We ran r²SCAN+SOC on YRu2Ga2C in P4/mmm and found that its computed band gap is 0.00 eV.

We ran PET-OMat-S (machine-learned potential) on hexagonal B2Ir3La in P6/mmm and found that its V/N is 14.1 Å³/atom. When B2Ir3La (P6/mmm) is measured, the volume is 13.82 Å³/atom (diffraction).

When tetragonal ordered MgSe0.2Te0.8 in I-4m2 (-2% biaxial strain in the (001) plane) is calculated with PET-OMAD-S (machine-learned potential), the strain energy per atom is 2.782 meV atom⁻¹ and the mean in-plane stress σ_∥ (positive = tensile) is -0.721 GPa.

We ran DFT-LDA on fluorite calcium difluoride (+2.25% shear strain between [110] and [001]) (remark: without LO-TO splitting) and found that its maximum zone-center phonon frequency (no LO-TO splitting) is 340 cm-1. In experiments on unstrained CaF2 (fluorite, Fm-3m), the highest zone-centre phonon is 323 cm⁻¹ (single crystal, 300 K, Raman spectroscopy).

We ran HSE06 hybrid DFT on monoclinic GaN4Sc2Y in Pm and found that its lowest zone-center optical phonon frequency (negative if imaginary) is 94.19 cm-1.

We ran WC on tetragonal NiSi4Ti in P4/mmm (+0.8% biaxial strain in the (100) plane) and found that its electronic DOS in a window of about ±0.2 eV centered on the Fermi energy is 0.367 states/eV per atom.

We ran DFT-LDA on Ta4AlSi in I422 and found that its electronic DOS in a window of about ±0.4 eV centered on the Fermi energy is 0.612 states/eV per atom.

When rhombohedral CaMgSe2 in R3m is calculated with DFT (PBEsol) (remark: without LO-TO splitting), the maximum zone-center phonon frequency (no LO-TO splitting) is 306 cm-1.

When tetragonal AlIr3V2 in P4/mmm is calculated with AM05, the electronic DOS in a window of about ±0.4 eV centered on the Fermi energy is 0.767 states/eV per atom.

We ran DFT-LDA on CsAlH4 in F-43m (remark: doubtful) and found that its harmonic average of the effective mass of holes over crystal directions is 1.757 m0.

We ran r2SCAN meta-GGA on trigonal AlAs2In3P2 in P3m1 (-4.5% uniaxial strain along [1-100]) and found that its computed band gap is 0.63 eV.

When rhombohedral Mo4Nb3 in R3m is calculated with MS2, the electronic DOS in a window of about ±0.2 eV centered on the Fermi energy is 0.550 states/eV per atom.

We ran HSE06 hybrid DFT on orthorhombic Ca2FP in Pmmn and found that its computed smallest direct gap is 1.947 eV.

When orthorhombic Ag2PbSTe2 in Cmc21 (on the lattice of Ag2GeSTe2) is calculated with MS2, the electronic DOS in a window of about ±0.4 eV centered on the Fermi energy is 0.415 states/eV per atom.

We ran DFT (PBEsol) on tetragonal AlS4TlZn in I-4 and found that its lowest zone-center optical phonon frequency (negative if imaginary) is 73.92 cm-1.

When rhombohedral BiGaInO6Sb in R3 (at 2 GPa) is calculated with DFT (PBEsol) (remark: without LO-TO splitting), the maximum zone-center phonon frequency (no LO-TO splitting) is 650 cm-1.